Simulation summary

According to PBE, FePtSn (Amm2) has a maximum atomic magnetic moment μ$_{max}$ of 2.87 μB and an absolute DOS spin polarization at E$_{F}$ of 49 %. At the r2SCAN+rVV10 level, La$_{6}$O$_{5}$I$_{6}$ (Pmm2, #25) shows a formation energy from the elements of -2.9 eV per atom. At the PBE level, Mg$_{3}$Mn$_{5}$O$_{12}$ (P1, #1) shows a FM stabilisation energy against the most favourable competing order of -75 meV per magnetic atom. According to PBE, MnPCl$_{8}$ (I$\bar{4}$, #82) has a formation energy from the elements of -0.8 eV per atom. According to r2SCANh, ZnAl2Se4 (I-4) has a magnetic moment per atom of 0.0 μ_B/atom. At the r2SCAN+rVV10 level, Cs$_{3}$ZnICl$_{4}$ (I4/mcm, #140) shows a formation energy from the elements of -2.0 eV per atom. According to r²SCAN, monoclinic europium orthoniobate has a bulk modulus B$_{0}$ of 136 GPa. According to HSE06, Pb$_{2}$HgO$_{2}$Cl$_{2}$ (C2/m, #12) has an average volume per atom of 23 A^3/atom. According to PBE, CeMgAg (P$\bar{6}$2m, #189) has an average volume per atom of 25 A^3/atom. According to r²SCAN, UW$_{2}$B$_{6}$ (R$\bar{3}$m, #166) has a bulk modulus B$_{0}$ of 286 GPa. At the PBE level, BrCl3 (Immm) (no spin) shows a crystallographic density D$_{x}$ of 1.89 g cm⁻³ and a cohesive energy of the solid of 1.41 eV per atom. According to r2SCAN+rVV10, SrHf$_{2}$O$_{4}$F$_{2}$ (Pbcn, #60) has a formation energy from the elements of -3.9 eV per atom. According to r²SCAN, NbWC (R3m, #160) has a formation energy from the elements of -0.2 eV per atom. At the r²SCAN level, Mn$_{2}$Ni$_{4}$InSn (I4$_{1}$/amd, #141) shows a crystallographic density D$_{x}$ of 8.80 g cm⁻³, a decomposition energy ΔE$_{d}$ (compound minus competing phases) of 28 meV per atom, a cohesive energy of the solid of 4.07 eV per atom and an electronic density of states at the Fermi level N(E$_{F}$) of 0.60 per eV per atom. According to PBE, NiBe$_{2}$B (Fm$\bar{3}$m, #225) has an average volume per atom of 8 A^3/atom. According to PBE, Heusler Co$_{2}$VSn has an average volume per atom of 14 A^3/atom. Experimentally, Co2VSn (Fm-3m) has a volume of 13.46 Å³/atom (diffraction). At the r2SCAN+U level, MnCrGeO$_{6}$ (Amm2, #38) (remark: the magnetic order is undecided) shows a magnetic moment per atom of 0.0 μ_B/atom. At the r²SCAN level, LiFe4HfN5 (Cm) shows a formation energy from the elements of -0.5 eV per atom. At the HSE06 level, Lu$_{3}$O$_{4}$Cl (Cm, #8) shows a calculated VBM–CBM gap of 5.3 eV. At the PBEsol level, VMn$_{2}$Zn (Fm$\bar{3}$m, #225) shows a maximum atomic magnetic moment μ$_{max}$ of 1.95 μB, a magnetization of 0.71 T and an absolute DOS spin polarization at E$_{F}$ of 65 %. At the r²SCAN level, RbBrCl$_{2}$ (R$\bar{3}$m, #166) shows a formation energy from the elements of -1.2 eV per atom. When RbBrCl2 (phase not stated) is measured, the formation enthalpy is -116.2 kcal/mol, or -1.26 eV/atom (298 K). According to r2SCAN+rVV10, Na$_{2}$Li$_{5}$F$_{7}$ (P$\bar{1}$, #2) has a calculated lowest direct bandgap of 7.25 eV. According to r²SCAN, Rb$_{3}$Na$_{2}$Lu$_{5}$O$_{10}$ (C2/m, #12) has a crystallographic density D$_{x}$ of 7.32 g cm⁻³, a decomposition energy ΔE$_{d}$ (compound minus competing phases) of 31 meV per atom and a cohesive energy of the solid of 5.69 eV per atom. According to r²SCAN, Y$_{3}$FeNi$_{2}$Al$_{3}$ (P$\bar{6}$2m, #189) has a formation energy from the elements of -0.4 eV per atom. At the r²SCAN level, Ta$_{3}$Fe$_{3}$C (Fd$\bar{3}$m, #227) shows a formation energy from the elements of -0.3 eV per atom. At the HSE06 under pressure (with r2SCAN+rVV10's cells and pressures) level, tetragonal PdCs2I6 (I4/mmm) shows a change in the lowest direct HSE06 energy gap per unit volumetric strain of 3.34 eV. At the r2SCAN+rVV10 level, TlCoMn$_{3}$O$_{8}$ (R$\bar{3}$m, #166) shows an average volume per atom of 14 A^3/atom. According to HSE06, FrLiMgI4 (Ama2) has a calculated VBM–CBM gap of 4.9 eV. According to HSE06, RbGa$_{3}$S$_{5}$ (P2$_{1}$, #4) has a calculated lowest direct bandgap of 2.93 eV. At the r2SCAN+rVV10 level, AgScSe$_{2}$ (R$\bar{3}$m, #166) shows a crystallographic density D$_{x}$ of 5.95 g cm⁻³, a decomposition energy ΔE$_{d}$ (compound minus competing phases) of 38 meV per atom and a cohesive energy of the solid of 4.44 eV per atom. Experiment gives AgScSe2 (orthorhombic, AgErSe2 type, P212121) a density of 5.33 g/cm³ (X-ray density). According to r2SCAN+U, BaFeO3 (P-3m1) has a crystallographic density D$_{x}$ of 5.67 g cm⁻³ and a decomposition energy ΔE$_{d}$ (compound minus competing phases) of 76 meV per atom. Experiment gives BaFeO3 (perovskite type) a density of 6.303 g/cm³ (X-ray cell volume). According to PBE, fluorite-type PtAl2 (Fm-3m) has a magnetic moment per atom of 0.0 μ_B/atom.